Computed values

A sheet of BeCl2 (space group P-3m1) (4 layers) was studied in HSE06@PBE, where its electron affinity equals 1.25 eV. Within hybrid DFT (HSE06), the neutral As vacancy (V_{As}) in calcium beryllium arsenide (CaBe2As2) (space group P-3m1, no. 164) (45-atom supercell) is found to have a theoretical widest gap near the Fermi level of 1.133 eV, a theoretical gap between filled and empty levels of 0.063 eV and a largest spin moment on one atom of 0.073 μB. Experimentally, Na (Im-3m) has a mean surface energy of 0.234 J/m² (estimated from the liquid's surface energy at the melting point). Within r2SCAN+D3(BJ), Na (0001) (space group P63/mmc, no. 194) (thickness t = 9.3 Å) is found to have a surface energy of 0.28 J/m². An As-on-S substitution (As_{S}) (site 1 of 5) in Hf3S5Se (space group P3m1, no. 156) (1/20 substitution) was studied in r2SCAN+D3(BJ), where its lattice constant a equals 3.631 Å, its lattice constant c equals 17.89 Å, its mean distance from the doped site to its 3 nearest neighbours equals 2.637 Å and its change in volume per atom equals 0.205 %. lead silicide (PbSi5) (space group C2/m, no. 12) was studied in DFT-PBE (remark: doubtful: so small a gap may close between the k-points), where its theoretical band gap equals 0.03 eV. A two-dimensional crystal of MoSTe (space group P63mc, no. 186) (2-layer stack) was studied in PBE+D3(BJ), where its cleavage energy equals 0.81 J/m². The (11-20) surface of PbSnSe2 (space group R-3m) (8.7 Å film) was studied in DFT (LDA), where its ionization energy equals 4.82 eV. Measurements on Na3Sb (hexagonal, P63/mmc) find a band gap of 1.1 eV (n-type photocathode). Na3As-type Na3Sb (10-10) (thickness t = 13.9 Å) was studied in DFT (LDA), where its theoretical band gap equals 0.00 eV. Measurements on TlPbI3 (Cmcm) find a band gap of 2.25 eV (single crystal). Within hybrid DFT (HSE06), TlPbI3 (space group Cmcm) is found to have a theoretical band gap of 2.91 eV. Within DFT (r2SCAN), titanium vanadium oxide (TiV3O8) (space group Cm, no. 8) is found to have a density of states within about 0.4 eV of the Fermi level of 0.265 states/eV per atom, a spin polarisation near the Fermi level of 99.78 % and a largest spin moment on one atom of 0.915 μB. Within DFT-PBEsol, the (001) surface of LaNiBN (space group P4/nmm) (14.7 Å film) is found to have a surface energy of 0.98 J/m². Within DFT-PBEsol, a Te-on-As substitution (Te_{As}) in Tl3AsS3 (space group R3m, no. 160) (1/4 substitution) is found to have a lattice constant a of 9.437 Å, a lattice constant c of 6.992 Å, a mean distance from the doped site to its 3 nearest neighbours of 2.420 Å and a change in volume per atom of 0.430 %. rhombohedral GaF3 (10-10) (thickness t = 7.2 Å) was studied in HSE06@PBE, where its electron affinity equals 5.54 eV. The (11-20) surface plane of copper titanium oxide (CuTiO2) (space group R-3m, no. 166) (thickness t = 8.7 Å) was studied in DFT-PBEsol, where its density of states within about 0.2 eV of the Fermi level equals 0.515 states/eV per atom. A two-dimensional crystal of W2Mo3S3Se7 (space group Cm, no. 8) (2-layer stack) was studied in PET-OMAD-S+D3(BJ) (machine-learned potential), where its cleavage energy equals 0.90 J/m². Within DFT (LDA), a two-dimensional crystal of In4Te2SeS (space group Cm, no. 8) (2-layer stack) is found to have a theoretical smallest direct gap of 0.581 eV. Within PBE+D3(BJ), Cd2AsCl (space group R3m, no. 160) (remark: doubtful: it includes the strain energy of another functional's geometry) is found to have a formation energy of -0.34 eV per atom. Within WC, O substituting for N in KCNS (space group Pbcm) (1 in 8) is found to have a net spin moment of the cell of 1 μB and a largest spin moment on one atom of 0.506 μB. Within SCAN, an O-on-F substitution (O_{F}) (site 3 of 3) in ordered Cd0.25Mg0.75F2 (space group C2/m, no. 12) (dopant: O, 12.5%) is found to have a net spin moment of the cell of 1 μB and a largest spin moment on one atom of 0.543 μB. Measurements on Li3Sb (Fm-3m) find a volume of 17.64 Å³/atom (diffraction). lithium antimonide (Li3Sb) (space group Immm, no. 71) was studied in DFT (r2SCAN), where its volume equals 17.5 Å³ per atom. In the lab, bulk InSe (P63/mmc) shows a band gap of 1.34 eV (12 K, photoluminescence). A two-dimensional crystal of β-InSe (2-layer stack) was studied in r2SCAN+D3(BJ), where its theoretical smallest direct gap equals 1.569 eV. Within rigid-ion Morse (force field), the (10-10) surface plane of barium zinc oxide (BaZnO2) (space group P3121, no. 152) (thickness t = 11.9 Å) is found to have a surface energy of 1.13 J/m². In the lab, CuCl (F-43m) shows a = 5.41 Å (zincblende (B3), 298 K) and a density of 4139 kg/m³. Within DFT-PBEsol, nantokite (CuCl) is found to have a lattice constant a of 5.292 Å, a density of 4.438 g/cm³, a mean distance to the nearest neighbour of 2.291 Å and a shortest distance between two atoms of 2.291 Å. Within DFT-PBE, an Au-on-Ru substitution (Au_{Ru}) (next to 12 Ru) in Ru-Rh compound Ru3Rh (space group P-6m2, no. 187) (3.7% Au doping, -0.5% biaxial strain in the (0001) plane) is found to have a density of states within about 0.4 eV of the Fermi level of 0.997 states/eV per atom. Within revTPSS, a Ga-on-Ge substitution (Ga_{Ge}) (4-fold site) in SnGe4SiN8 (space group C2/m, no. 12) (1/8 substitution) is found to have a net spin moment of the cell of 0.939 μB and a largest spin moment on one atom of 0.102 μB. Within PBE+D3(BJ), In2SeS (space group P3m1) is found to have a volume of 27.7 Å³ per atom. ordered CdSe0.5S0.5 (space group Cm, no. 8) was studied in PET-OMAD-S (machine-learned potential), where its formation energy equals -0.60 eV per atom. lutetium indium nitride (Lu2In3N5) (space group Immm, no. 71) was studied in HSE06@PBE, where its theoretical smallest direct gap equals 1.208 eV. Within DFT-PBE, the neutral In vacancy (V_{In}) in ordered InSb0.75As0.25 (space group P-43m, no. 215) (32-atom supercell) is found to have a mean outward shift of the defect site's first shell of neighbours of -0.400 Å and a largest shift of a host atom of 0.455 Å. Co (001) (space group Fm-3m, no. 225) (thickness t = 8.7 Å) was studied in revPBE, where its magnetic moment equals 1.73 μB per atom. A Sn-on-In substitution (Sn_{In}) (next to 4 As) in In2GaAs2Sb (space group P3m1, no. 156) (dopant: Sn, 25%) was studied in DFT-PBE, where its density of states within about 0.4 eV of the Fermi level equals 0.195 states/eV per atom. ordered InP0.2As0.8 (space group I-4m2, no. 119) was studied in DFT-PBEsol, where its volume equals 27.7 Å³ per atom.